Computed values

Formula	Space group	System	expt.	Theory	Result
SrZrO3	Imma	-	-	r2SCAN meta-GGA	calculated smallest direct gap 4.205 eV
Cd2B2O5	P-1	-	-	PBE+D3	electron effective mass 0.44 m_e
B1 LiCl	-	-	band gap 9.5 eV (approximate, exciton absorption not clearly separated, optical absorption)	LAK	calculated smallest direct gap 7.762 eV
L12 Fe3Ga	-	ε_[001] = -1.5%, uniaxial	unstrained Fe3Ga (Pm-3m): volume 12.67 Å³/atom (diffraction)	DFT (PBEsol)	volume 11.7 Å³/atom
Ni3CuIn2	P-6m2	6 GPa	-	DFT (PBEsol)	lattice constant a 4.220 Å; lattice constant c 5.147 Å; density 9.818 g/cm³; mean distance to the nearest neighbour 2.477 Å; shortest distance from In to its first shell of neighbours 2.436 Å; longest distance from In to its first shell of neighbours 2.758 Å
ordered Hf0.5Zr0.25Ti0.25O2	Cmmm	-	-	HSEsol	calculated smallest direct gap 4.146 eV
In3GaSe4	I-42m	-	-	DFT-LDA	density 6.181 g/cm³; mean distance to the nearest neighbour 2.644 Å; lattice constant a 7.803 Å; lattice constant c 6.442 Å; mean distance from the Se site to its 2 nearest neighbours 2.507 Å
PbZnS2	P-6m2	-	-	optB88-vdW	volume 28.5 Å³/atom
Ca3Au8	Im-3m	-	-	DFT-LDA	volume 20.9 Å³/atom
Pt4Au3	R3m	-	-	EAM (force field)	volume 16.8 Å³/atom
BaAl2ZrO6	R32	-	-	DFT (PBE)	calculated band gap 3.11 eV
ordered Zr0.25Ti0.75O2	Cmmm	-	-	B3LYP	calculated smallest direct gap 3.785 eV